First-principles data

## hexagonal Gd2O3 (space group P-3m1), -4.5% uniaxial strain along [1-100], other dimensions held
SevenNet-0 (machine-learned potential) results
frequency of the lowest Γ-point optical mode (negative values denote imaginary frequencies): 95.89 cm^-1

## Bi1 La1 Te3 (space group Cmcm)
MACE-MPA-0 (machine-learned potential) results
frequency of the lowest Γ-point optical mode (negative values denote imaginary frequencies): -40.88 cm^-1

## Hg2 Na1 (space group P6/mmm)
DFT (PBE) results
frequency of the lowest Γ-point optical mode (negative values denote imaginary frequencies): 18.48 cm^-1

## As1 Ga4 P2 Sb1 (space group R3m)
GFN1-xTB (tight binding) results
frequency of the lowest Γ-point optical mode (negative values denote imaginary frequencies): 21.09 cm^-1

## fluorite-type SrCl2 (space group Fm-3m), under +1.5% shear between [110] and [001]
DFT (PBE) results
frequency of the lowest Γ-point optical mode (negative values denote imaginary frequencies): 123.5 cm^-1
⟨ε_∞⟩: 2.884
mean long-wavelength refractive index: 1.698
measured: unstrained SrCl2 (Fm-3m): refractive index 1.65 (at 589 nm); unstrained SrCl2 (fluorite, Fm-3m): electronic permittivity 2.72 (low temperature)

## Al2 Ga1 N3 (space group Immm), -2% (001) biaxial strain
DFT (PBE) results
frequency of the lowest Γ-point optical mode (negative values denote imaginary frequencies): 188.3 cm^-1
⟨ε_∞⟩: 5.862
mean long-wavelength refractive index: 2.421
measured: Al2 Ga1 N3 (alloy, P63mc): refractive index 2.174 (film, in the basal plane, prism coupling at 632.8 nm)

## GeSe2, sheet
PET-MAD-S 1.6 (machine-learned potential) results
frequency of the lowest Γ-point optical mode (negative values denote imaginary frequencies): 84.36 cm^-1

## Al2 Ga4 P3 Sb3 (space group Pmm2)
MACE-MPA-0+D3(BJ) (machine-learned potential) results
frequency of the lowest Γ-point optical mode (negative values denote imaginary frequencies): 47.80 cm^-1

## Sn2GeSb (space group Cm)
PBE+D3 results
frequency of the lowest Γ-point optical mode (negative values denote imaginary frequencies): 29.91 cm^-1

## Y2OSe2 (space group Pnma)
MACE-MPA-0+D3(BJ) (machine-learned potential) results
frequency of the lowest Γ-point optical mode (negative values denote imaginary frequencies): 28.64 cm^-1

## CsPbIBr2 (space group P4/mmm)
DFT-LDA results
frequency of the lowest Γ-point optical mode (negative values denote imaginary frequencies): -36.44 cm^-1

## Sc1 Se2 Tl1 (space group R-3m)
RPBE results
frequency of the lowest Γ-point optical mode (negative values denote imaginary frequencies): 41.07 cm^-1

## Be1 P1 S4 Y3 (space group P-43m)
PET-OMat-S (machine-learned potential) results
frequency of the lowest Γ-point optical mode (negative values denote imaginary frequencies): 64.79 cm^-1

## Cu1 Ge1 O2 (space group P4/nmm)
rVV10 results
frequency of the lowest Γ-point optical mode (negative values denote imaginary frequencies): -117.9 cm^-1

## fluorite CaF2, under biaxial strain of +2% in the (001) plane, other dimensions fixed
WC results
frequency of the lowest Γ-point optical mode (negative values denote imaginary frequencies): 239.3 cm^-1

## As1 Ga2 Sb1 (space group P3m1)
PET-MAD-S 1.6 (machine-learned potential) results
frequency of the lowest Γ-point optical mode (negative values denote imaginary frequencies): 56.77 cm^-1